formula; symmetry; system; measured; functional; remark; result
orthorhombic La2MnPd3Sb4; C222; substitutional In impurity at the Sb site (site 2 of 3), site fraction 1/12; -; GGA-PBEsol; not the ground state; "density of states within about 0.4 eV of the Fermi level 0.557 states/eV per atom; spin polarisation near the Fermi level -29.40 %; net spin moment of the cell 11.62 μB; largest spin moment on one atom 3.579 μB"
Ag3PS4; Pmn21; Au substituting for P, 1 in 4; undoped Ag3PS4 (Pmn21): band gap 2.43 eV (powder, diffuse reflectance); HSE12; -; "computed widest gap near the Fermi level 1.357 eV; computed gap between filled and empty levels 0.472 eV"
palmierite-type Ba3Nb2O8; R-3m; substitutional Y impurity at the Nb site, site fraction 1/4; -; GGA-PBEsol; -; "net spin moment of the cell 2 μB; largest spin moment on one atom 0.494 μB"
L21 MnCo2Si; -; substitutional In impurity at the Co site, 6.25% In substitution; -; GGA-PBEsol; -; "lattice constant a 5.627 Å; mean distance from the doped site to its 8 nearest neighbours 2.567 Å; change in volume per atom 3.647 %"
stannite Cu2CdGeSe4; I-42m; Mg substituting for Cu, 1 in 8; -; PET-OMAD-S (machine-learned potential); -; substitution energy -1.41 eV
6R-TaSe2; R3m; Re substituting for Ta (site 2 of 2), 1 in 8; -; r2SCAN-L; -; density of states within about 0.4 eV of the Fermi level 0.366 states/eV per atom
orthorhombic Sc3NiC4; Immm; (100) surface plane, 8.5 Å thin film; -; HSE; doubtful: it includes the strain energy of another functional's geometry; surface energy 2.16 J/m2
orthorhombic VNiSi; Pnma; -; -; BEEF-vdW; -; density of states within about 0.4 eV of the Fermi level 0.794 states/eV per atom
trigonal SnGeSiO6; P312; neutral O interstitial, 27-atom supercell, referenced to the pure elements; -; GGA-PBEsol; -; formation energy 3.57 eV
tetragonal Sc8Ta; I4/mmm; neutral interstitial H atom, 27 atoms per supercell; -; rev-vdW-DF2; -; density of states within about 0.4 eV of the Fermi level 1.513 states/eV per atom
tetragonal MgZnGaAl2; I4mm; substitutional Pb impurity at the Mg site, site fraction 1/5; -; PET-MAD-S 1.6 (machine-learned potential); -; substitution energy 0.55 eV
monoclinic BaLiBiTe3; P21/m; -; -; DFT-LDA; doubtful: it includes the strain energy of another functional's geometry; formation energy -0.91 eV/atom